Computed values

With r²SCAN, we obtain for Cr substituting for Fe in FeCo5 in R32 (1 in 4) a unit cell dimension a of 4.288 Å, a c lattice constant of 12.32 Å, an average bond length at the dopant site (12 nearest neighbors) of 2.513 Å and a volume change per atom of 0.479 %.
With r²SCAN, we obtain for substitutional Ra on the Rb site in cubic ordered Rb<sub>0.5</sub>K<sub>0.5</sub>Cl in Fm-3m, cubic (1-in-8 replacement) a unit cell dimension a of 7.824 Å, an average bond length at the dopant site (8 nearest neighbors) of 3.293 Å and a volume change per atom of 4.277 %.
In the lab, Zr5AlSn3 (P63/mcm) shows a = 8.618, c = 5.866 Å (polycrystal, X-ray powder diffraction). Calculations on hexagonal Zr<sub>5</sub>AlSn<sub>3</sub> in P6<sub>3</sub>/mcm, hexagonal with r²SCAN yield a unit cell dimension a of 8.710 Å and a c lattice constant of 5.898 Å.
With r²SCAN, we obtain for substitutional C on the B site (next to 2 B) in orthorhombic W<sub>3</sub>RhB<sub>3</sub> in Cmcm, orthorhombic (1-in-18 replacement) a unit cell dimension a of 3.191 Å, a b-axis lattice constant of 8.646 Å, a c lattice constant of 11.06 Å, an average bond length at the dopant site (2 nearest neighbors) of 1.805 Å and a volume change per atom of -0.153 %.
Calculations on rhombohedral CdMnBr<sub>4</sub> in R-3m, rhombohedral with r2SCAN+rVV10 yield a unit cell dimension a of 3.917 Å and a c lattice constant of 37.71 Å.
Calculations on substitutional Ni on the Cu site in θ-CuGa<sub>2</sub> (1-in-8 replacement) with r²SCAN yield a unit cell dimension a of 2.813 Å, a c lattice constant of 5.718 Å, an average bond length at the dopant site (12 nearest neighbors) of 2.624 Å and a volume change per atom of -0.825 %.
Calculations on substitutional Mg on the Al site in purple gold (AuAl<sub>2</sub>) (with 12.5% magnesium) with r²SCAN yield a unit cell dimension a of 6.055 Å, an average bond length at the dopant site (4 nearest neighbors) of 2.677 Å and a volume change per atom of 2.218 %.
With r²SCAN, we obtain for substitutional In on the Cd site (site 6 of 6) in monoclinic CdS in Cm, monoclinic (1-in-18 replacement) a unit cell dimension a of 7.228 Å, a b-axis lattice constant of 4.173 Å, a c lattice constant of 20.55 Å, an average bond length at the dopant site (4 nearest neighbors) of 2.538 Å and a volume change per atom of 1.020 %.
Calculations on substitutional Sn on the Ga site in tetragonal Fe<sub>4</sub>Ir<sub>2</sub>GaGe in P-4m2, tetragonal (1-in-4 replacement) with GGA-PBEsol yield a unit cell dimension a of 4.151 Å, a c lattice constant of 5.896 Å, an average bond length at the dopant site (8 nearest neighbors) of 2.614 Å and a volume change per atom of 1.636 %.
With GGA-PBEsol, we obtain for a Si atom occupying a Ge lattice site in DyNi₂Ge₂ in I4/mmm (25% Si) a unit cell dimension a of 4.005 Å, a c lattice constant of 9.584 Å, an average bond length at the dopant site (5 nearest neighbors) of 2.292 Å and a volume change per atom of -1.893 %.
Calculations on monoclinic AgAuS<sub>2</sub> in C2/m, monoclinic with r²SCAN yield a unit cell dimension a of 7.867 Å, a b-axis lattice constant of 3.525 Å and a c lattice constant of 6.555 Å.
With r²SCAN, we obtain for substitutional Hg on the Cd site (site 1 of 3) in orthorhombic Cd<sub>6</sub>ZnS<sub>7</sub> in F222, orthorhombic (1-in-12 replacement) a unit cell dimension a of 5.789 Å, a b-axis lattice constant of 5.791 Å, a c lattice constant of 40.96 Å, an average bond length at the dopant site (4 nearest neighbors) of 2.562 Å and a volume change per atom of 0.180 %.
With HSE, we obtain for rhombohedral YScCSe in R3m, rhombohedral a unit cell dimension a of 3.598 Å, a c lattice constant of 19.39 Å, a crystal density of 5.152 g/cc, an average nearest-neighbour interatomic distance of 2.511 Å and a min. internuclear distance of 2.396 Å.
Calculations on substitutional P on the O site in rutile SnO<sub>2</sub> in P4<sub>2</sub>/mnm, tetragonal (with 12.5% phosphorus) with r²SCAN yield a unit cell dimension a of 5.033 Å, a c lattice constant of 3.264 Å, an average bond length at the dopant site (3 nearest neighbors) of 2.414 Å and a volume change per atom of 13.62 %.
With r²SCAN, we obtain for substitutional Sr on the K site (next to 4 Ag, 4 As, 4 K and 3 Na) in monoclinic ordered K<sub>1.5</sub>Na<sub>0.5</sub>AgAs in Pm, monoclinic (1-in-12 replacement) a unit cell dimension a of 6.215 Å, a b-axis lattice constant of 5.895 Å, a c lattice constant of 6.270 Å, an average bond length at the dopant site (15 nearest neighbors) of 3.653 Å and a volume change per atom of -0.675 %.
With r²SCAN, we obtain for Zn substituting for Hg (site 3 of 5) in CdHg5Te6 in P1 (1 in 10) a unit cell dimension a of 4.619 Å, a b-axis lattice constant of 8.006 Å, a c lattice constant of 12.22 Å, an average bond length at the dopant site (4 nearest neighbors) of 2.689 Å and a volume change per atom of -1.781 %.
Calculations on Tl substituting for In (4-fold site) in Ba2In2O5 in Ima2 (25% Tl) with HSE yield a unit cell dimension a of 16.85 Å, a b-axis lattice constant of 6.118 Å, a c lattice constant of 5.979 Å, an average bond length at the dopant site (4 nearest neighbors) of 2.149 Å and a volume change per atom of 0.807 %.
Calculations on substitutional Pb on the Bi site in rhombohedral Ca<sub>2</sub>BiSbO<sub>6</sub> in R3, rhombohedral (1-in-4 replacement) with r²SCAN yield a unit cell dimension a of 5.735 Å, a c lattice constant of 14.94 Å, an average bond length at the dopant site (6 nearest neighbors) of 2.391 Å and a volume change per atom of -0.166 %.
Calculations on substitutional Rb on the Ra site in cubic Ra<sub>2</sub>ZrSnO<sub>6</sub> in Fm-3m, cubic (1-in-8 replacement) with r²SCAN yield a unit cell dimension a of 8.414 Å, an average bond length at the dopant site (12 nearest neighbors) of 3.013 Å and a volume change per atom of -0.192 %.
Calculations on a Ga atom occupying a Ge lattice site (next to 1 S and 5 Te) in Ge₆SSeTe₄ in Pm (1 in 24) with GGA-PBEsol yield a unit cell dimension a of 7.313 Å, a b-axis lattice constant of 4.068 Å, a c lattice constant of 9.953 Å, an average bond length at the dopant site (6 nearest neighbors) of 2.922 Å and a volume change per atom of -0.445 %.
Calculations on substitutional Br on the Se site in tetragonal Cu<sub>2</sub>SiSe<sub>4</sub> in I-42m, tetragonal (1-in-20 replacement) with r²SCAN yield a unit cell dimension a of 5.482 Å, a c lattice constant of 10.43 Å, an average bond length at the dopant site (3 nearest neighbors) of 2.533 Å and a volume change per atom of 1.343 %.
Calculations on Be2Si2SbAs3 in C2 with r²SCAN yield a unit cell dimension a of 12.21 Å, a b-axis lattice constant of 5.461 Å, a c lattice constant of 5.466 Å, a crystal density of 4.299 g/cc, an average nearest-neighbour interatomic distance of 2.310 Å and an average nearest-neighbor distance around Sb (CN = 4) of 2.482 Å.
Calculations on monoclinic TaVMo<sub>8</sub>Si<sub>6</sub> in C2, monoclinic with r²SCAN yield a unit cell dimension a of 10.81 Å, a b-axis lattice constant of 9.641 Å and a c lattice constant of 4.889 Å.
Calculations on substitutional Sb on the P site (next to 1 Al, 2 Ga and 1 In) in tetragonal ordered In<sub>0.125</sub>Ga<sub>0.5</sub>Al<sub>0.375</sub>P in P-42m, tetragonal (1-in-16 replacement) with r²SCAN yield a unit cell dimension a of 5.561 Å, a c lattice constant of 11.11 Å, an average bond length at the dopant site (4 nearest neighbors) of 2.600 Å and a volume change per atom of 2.218 %.